Computed values

formula, space group, system, lab value, functional, result
tetragonal rutile O2Sn, -, "(001)-oriented surface, 6.4 Å film", -, SevenNet-0+D3(BJ) (machine-learned potential), surface formation energy 1.9 J m⁻²
Au, -, "(111)-oriented film, about 12 Å thick, with Al for the outermost Au", -, PBEsol, density of states within about 0.2 eV of the Fermi energy 0.416 states/eV per atom
AlBr4Cs, "Pnma, orthorhombic", "(001)-oriented surface, 10.3 Å film", -, PBE, surface formation energy 0.0 J m⁻²
β-AlGaO3, -, "Ti_Ga center, 25% Ti", -, PBEsol, "cell length a 12.13 Å; b lattice parameter 3.031 Å; lattice constant c 5.738 Å; doped-site bond distance d_avg, averaged over the 6 nearest neighbours 2.043 Å; ΔV/V (per-atom volumes) 1.523 %"
Pd, -, -, volume = 14.71 Å³/atom (diffraction), SevenNet-0 (machine-learned potential), atomic volume 15 Å³/atom
FeNi3, "I4/mmm, tetragonal", "Cu_Fe center, 20% Cu", -, PBE, density of states within about 0.4 eV of the Fermi energy 0.985 states/eV per atom; spin polarisation in the vicinity of the Fermi level -58.09 %; net spin magnetization integrated over the cell 20.25 Bohr magnetons; maximum spin magnetic moment on a single atom 2.829 Bohr magnetons
Fe2CoPt, Cmcm, "(001) surface, 4.1 Å film", -, WC, total magnetic moment per atom 2.1 μ_B/atom
Pt, -, "(110)-oriented surface, 9.7 Å film", "bulk Pt (Fm-3m): band gap = 0 eV (a metal, no gap)", r2SCAN, theoretical band gap Eg 0.0 eV